Computed values

* Na4AlGaF10 in #12, +5.4% shear, axes [100] and [010]: HSE06 hybrid DFT onset of strong absorption (10 per μm) 9.255 eV, reflectance at 589 nm 1.813 %, refractive index at 589 nm 1.311, extinction coefficient at 589 nm 0.000, refractive index at 193 nm 1.364, extinction coefficient at 193 nm 0.000
* Ta2RuC in P63/mmc, at 15 GPa: r²SCAN+SOC density of states within about 0.2 eV of the Fermi level 0.505 states/eV per atom
* Mg2BeZn2Te5 in #119, uniaxially strained by -0.8% along [110]: MS2 (remark: doubtful: the result may owe much to the strain of another method's geometry) computed smallest direct gap 2.205 eV
* AuLi2S2 in I4/mmm: rev-vdW-DF2 volume 18.4 Å³ per atom
* ScTaRu in #47, with the lattice vectors of HfScRu: r²SCAN-L density of states within about 0.4 eV of the Fermi level 0.798 states/eV per atom
* FeCo3Ni3 in #8: EAM (force field) lowest optical phonon at the zone centre (negative if imaginary) 104.5 cm⁻¹
* TaW2S4Se2 in P3m1, +0.75% biaxial strain in the (0001) plane: r²SCAN+D3(BJ) volume 20.0 Å³ per atom
* BaSc4O7 in #59: r2SCAN meta-GGA onset of strong absorption (10 per μm) 5.245 eV, reflectance at 589 nm 10.97 %, refractive index at 589 nm 1.990, extinction coefficient at 589 nm 0.000, refractive index at 193 nm 2.615, extinction coefficient at 193 nm 0.932
* Sn3Br4I2 in #164, under biaxial strain of -1% in the (0001) plane: r²SCAN+rVV10 computed smallest direct gap 2.082 eV
* 1T-titanium ditelluride: r²SCAN+D3(BJ) volume 27.0 Å³ per atom [measured: volume = 26.76 Å³/atom (diffraction)]
* Nb8Ti in #139, under biaxial strain of -3.6% in the (100) plane: DFT (PBEsol) volume 16.8 Å³ per atom
* Ta7W in #65: PET-MAD-S 1.6 (machine-learned potential) lowest optical phonon at the zone centre (negative if imaginary) 80.64 cm⁻¹
* Ba3BiO in #221: MN12-SX computed band gap 0.00 eV
* Sr3ScPt4 in #123: DFT (PBEsol) elastic constant C44 30.74 GPa, Poisson's ratio (Hill average) 0.319, longitudinal speed of sound in a polycrystal 3.369 km/s, transverse speed of sound in a polycrystal 1.737 km/s, elastic Debye temperature 207.1 K
* CaPbSn2O6 in #225: r2SCAN meta-GGA energy of formation -1.97 eV per atom
* Cr4NiGaC2 in P-6m2, +1.5% uniaxial strain along [11-20]: MN12-L reflectance at 589 nm 60.60 %, refractive index at 589 nm 3.337, extinction coefficient at 589 nm 3.882, refractive index at 193 nm 2.046, extinction coefficient at 193 nm 3.031